Calculated properties

Within hybrid DFT (HSE06), GaSbTa2O8 (P2) is found to have a heat of formation of -2.29 eV per atom.

Within hybrid DFT (HSE06), LiCuF₂ (R3̄m, rhombohedral) is found to have a computed Eg (direct) of 4.787 eV.

Li₂PbF₆ (P3̄1m, trigonal) was studied in DFT (PBEsol), where its direction-averaged n(0) equals 1.613 and its birefringence (ne − no) equals 0.007.

Ni₂CuSn (I4/mmm, tetragonal) was studied in MS2 (remark: doubtful: it includes the strain energy of another functional's geometry), where its heat of formation equals -0.18 eV per atom.

CaAl2S4 (P-42m) was studied in HSE12, where its atomic volume equals 24.8 Å³ per atom.

Ni₂AuAl (P4/mmm, tetragonal) was studied in DFT (PBEsol), where its atomic volume equals 12.6 Å³ per atom.

Within DFT (r2SCAN), Hf₂ZnC (P6₃/mmc, hexagonal) is found to have an atomic volume of 16.3 Å³ per atom.

Within DFT (PBEsol), ordered Rb₀.₅K₀.₅SrSb (P4mm, tetragonal) (remark: doubtful) is found to have an orientationally averaged electronic relative permittivity εr,∞ of 6.257 and a direction-averaged n(0) of 2.502.

SrGa₂Bi (P4/mmm, tetragonal) was studied in vdW-DF3-opt1 (remark: doubtful), where its Fermi-surface average of vF equals 5.766 10⁵ m/s.

Within DFT (r2SCAN), VFe2Ni (R-3m) (remark: doubtful) is found to have a near-Fermi-level density of states (DOS, window half-width ≈ 0.2 eV) of 0.962 states/eV per atom, a Fermi-surface average of vF of 2.828 10⁵ m/s, a spin polarisation of the electronic states near the Fermi level of -42.68 % and a maximum spin magnetic moment on a single atom of 2.817 μB.

AlMo₅ (Cmmm, orthorhombic) was studied in EAM (force field), where its bulk modulus B equals 198 GPa.

As measured, SnTe (Fm-3m) has a volume of 31.55 Å³/atom (diffraction). SnTe (P6₃/mmc, hexagonal) was studied in DFT-LDA, where its atomic volume equals 37.7 Å³ per atom.

Within RPA@r2SCAN, Pt₂AgAu₅ (I4/mmm, tetragonal) is found to have a heat of formation of 0.03 eV per atom.

Within vdW-DF, Ba₃FeNb₂O₉ (P3̄m1, trigonal) is found to have a near-Fermi-level density of states (DOS, window half-width ≈ 0.4 eV) of 0.185 states/eV per atom, a spin polarisation of the electronic states near the Fermi level of -98.92 % and a maximum spin magnetic moment on a single atom of 3.689 μB.

Within DFT (r2SCAN), InNbO₄ (P2/c, monoclinic) (+1.5% [100]/[010] shear strain) is found to have a computed VBM–CBM gap of 3.77 eV.

ordered Ga₀.₅Al₀.₅P₀.₅Sb₀.₅ (Pmm2, orthorhombic) was studied in DFT (r2SCAN), where its harmonic average of the effective mass of holes over crystal directions equals 0.197 m_0, its shear modulus (VRH average) equals 41.74 GPa, its modulus of elasticity (Hill average) equals 104.1 GPa, its Poisson's ratio νH in the Hill approximation equals 0.247 and its empirically predicted hardness HV equals 6.303 GPa.